Calculated properties

## Hf2WSe3Te3 (#8), P = 4 GPa
r2SCAN+SOC results
mean density of states in a window of roughly ±0.2 eV centred on EF: 0.433 states/eV per atom

## PbSnCu5 (#123)
PET-OMat-S (machine-learned potential) results
frequency of the lowest Γ-point optical mode (negative values denote imaginary frequencies): 50.68 cm⁻¹

## Cr5Ta4Ti (#123)
PET-OMat-S (machine-learned potential) results
heat of formation: 0.00 eV atom⁻¹

## Lu6Se5 (#12)
DFT-PBEsol results
atomic volume: 22.5 Å3/atom

## ZnO (#156), uniaxial [11-20] strain of +2.4%, laterally clamped
DFT-PBEsol results
harmonic mean of the directional hole effective masses: 0.376 m0
median of the optical transition energies: 5.412 eV
strain energy per atom: 4.119 meV/atom
longitudinal stress in uniaxial tension (+) or compression (−): 4.884 GPa
observed: unstrained ZnO (P63mc): hole mass = 0.59 m_e (overall value)

## C18H16N2O4 (P-1)
r2SCAN+D3(BJ) results
remark: without LO-TO splitting
ω_max(Γ): 3204 cm⁻¹

## WCu3 (Fm-3m), -1.2% biaxial strain in the (001) plane
EAM (force field) results
strain energy per atom: 0.520 meV/atom
direction-averaged in-plane stress σip (positive for tension): -0.509 GPa

## Zn2BaO3 (#71)
rigid-ion Morse (force field) results
remark: doubtful: it relaxed to a cell whose proportions differ from the given one's by over 8%
atomic volume: 12.9 Å3/atom

## MoCs2I3Br3 (#164)
DFT-r2SCAN results
unit-cell edge length a: 7.912 angstrom
lattice constant c: 13.08 angstrom
crystallographic density Dx: 4.600 g/cm^3
mean nearest-neighbour (NN) spacing: 2.936 angstrom
shortest center-to-vertex distance in the I coordination polyhedron: 2.768 angstrom
d_max from I to its first coordination shell: 2.768 angstrom

## ZnHg4SeTe4 (Imm2)
DFT (LDA) results
atomic volume: 30.4 Å3/atom

## Be2Cd3Se3Te2 (#160), P = 4 GPa
MS-PBEl results
atomic volume: 20.5 Å3/atom

## BaPb2Te3 (P-3m1), +0.5% biaxial strain in the (0001) plane
AM05 results
conduction-band effective mass: 0.18 m0

## Ni2N (#60)
DFT-PBEsol results
bulk modulus B: 238 GPa

## GaCe (#63)
DFT-PBEsol results
unit-cell edge length a: 4.289 angstrom
b-axis length: 11.03 angstrom
lattice constant c: 4.071 angstrom
crystallographic density Dx: 7.238 g/cm^3
mean nearest-neighbour (NN) spacing: 2.822 angstrom
minimum nearest-neighbour distance for Ga: 2.573 angstrom
observed: a = 4.473, b = 11.339, c = 4.201 Å (on the paper's own axes)

## Ga2Ir2Mg (#127)
DFT-PBEsol results
remark: doubtful: the cell is unstable against strain in DFT
single-crystal elastic constant C11: 161.3 GPa
single-crystal elastic constant C12: 256.9 GPa
single-crystal elastic constant C13: 110.6 GPa
single-crystal elastic constant C33: 397.6 GPa
single-crystal elastic constant C44: 84.18 GPa

## SO2 (#41), P = 0.5 GPa
HSE06+D3 results
calculated VBM–CBM gap: 4.39 eV

## Zr2I5Br (#38)
HSE06+D3(BJ) results
conduction-band effective mass: 0.79 m0

## MnPb4Se2Te3 (#107)
PBEsol+U results
remark: not the ground state
net magnetic moment μ: 0.50 μ_B/atom

## Fe4Ni3 (#139)
GAM results
net magnetic moment μ: 1.91 μ_B/atom

## Zn4RhY (#216)
DFT-r2SCAN results
calculated lowest direct band-gap energy E_dir: 0.920 eV

## Zr6CBi (R-3)
DFT-r2SCAN results
heat of formation: -0.40 eV atom⁻¹

## CoRu3WSi5 (#99)
OFR2 results
remark: doubtful: it includes the strain energy of another functional's geometry
heat of formation: -0.37 eV atom⁻¹

## CdPbHg4Se2Te4 (C2)
DFT-PBEsol results
calculated VBM–CBM gap: 0.63 eV

## Cr5Sn (Cmmm)
SevenNet-l3i5 (machine-learned potential) results
remark: without LO-TO splitting
ω_max(Γ): 283 cm⁻¹

## FeCe2Ge4 (#38)
DFT-PBEsol results
d_max from Fe to its first coordination shell: 2.342 angstrom

## body-centered tetragonal NbO2 (#88)
DFT-PBEsol results
frequency of the lowest Γ-point optical mode (negative values denote imaginary frequencies): 66.02 cm⁻¹

## Bi2CaO6 (#162), biaxially strained by -0.5% in the (10-10) plane
DFT-PBEsol results
conduction-band effective mass: 0.33 m0

## TaNiPt (C2/m), at 4.5 GPa
TM results
remark: doubtful: the average over energy may be far from the value at the Fermi level itself, and can even change the other way
mean density of states in a window of roughly ±0.4 eV centred on EF: 0.469 states/eV per atom

## Al3AgMn2 (#123), under uniaxial strain of -4.5% in the [001] direction
PET-OMat-S (machine-learned potential) results
atomic volume: 14.1 Å3/atom

## C10H6Te2 (#2), biaxially strained by -1.2% in the (001) plane
PET-OMAD-S+D3(BJ) (machine-learned potential) results
atomic volume: 11.4 Å3/atom
observed: unstrained C10H6Te2 (P-1): volume = 13.11 Å³/atom (298 K, diffraction)

## CaPt2AlSn (P4/nmm), -2% uniaxial strain along [110]
DFT-r2SCAN results
atomic volume: 20.3 Å3/atom

## InBi (P63/mmc)
MS2 results
remark: doubtful: it includes the strain energy of another functional's geometry
heat of formation: 0.07 eV atom⁻¹